Ta4GaGe (P4/mcc) by r²SCAN → rigidity modulus 120 GPa, E-modulus 303 GPa, Poisson ratio 0.26, mass per unit volume 14.3 g/cm3, incompressibility K 210 GPa, A_U 0.22
O10 Sr4 Ti3 (No. 139) by HSE06 → computed E_g (direct) 3.71 eV, computed SOC-corrected band gap 3.36 eV [experiment: O10 Sr4 Ti3 (I4/mmm): band gap = 3.39 eV (film, 49.3 nm, in the basal plane, ellipsometry and reflectivity)]
LaYAu4 (P4/mmm) by r²SCAN → Im ε_inter at ħω = 3 eV 10, Im ε_inter at ħω = 5 eV 7.9
KPdPaSe3 (Cmcm) by r2SCAN + spin-orbit coupling → spin-splitting energy ΔE (VB) 0.00 meV, α (VB spin splitting) 0.00 eV Å, CB spin splitting 0.00 meV, conduction band spin splitting parameter α_c 0.00 eV Å
Rb2Zn2Se2S (C2/m) by r2SCAN+rVV10 → VB1–VB2 splitting 0.28 eV
Co2 La2 O5 (No. 62) by r2SCAN+U → CBM effective mass 1.00 m_0
Ir1 Mg8 Sn2 (No. 71) by r²SCAN → incompressibility 53 GPa
Ag2 H1 O14 P4 Rb3 (No. 2) by HSE06 → computed E_g (direct) 2.44 eV
CoCr(PO4)2 (P21/m) by HSE06 → largest absolute integrated magnetization in any Co atomic sphere 3.05 Bohr magnetons, largest absolute integrated magnetization in any Cr atomic sphere 2.41 Bohr magnetons, largest absolute integrated magnetization in any O atomic sphere 0.15 Bohr magnetons
Cu1 Ni3 (No. 123) by r²SCAN → C_abs/V of a small sphere in water (400–700 nm) 15 μm²/μm³, C_abs/V of a small sphere in water (700–1350 nm) 3.2 μm²/μm³
O6 Pt1 Ru1 Sr1 (No. 149) by r²SCAN → computed SOC-corrected band gap 0.00 eV
Ag1 Mg6 Sn1 (No. 123) by r²SCAN → bare Drude plasma energy 6.64 eV, minimum unscreened plasma energy over polarizations 6.50 eV, energy of the lowest plasmon mode 11.38 eV, plasmonic quality factor −ε_1/ε_2 at 633 nm 1.2, opaque-surface solar absorptance α_sol 21 %, visible transmittance T_vis at a film thickness of 10 nm 18 %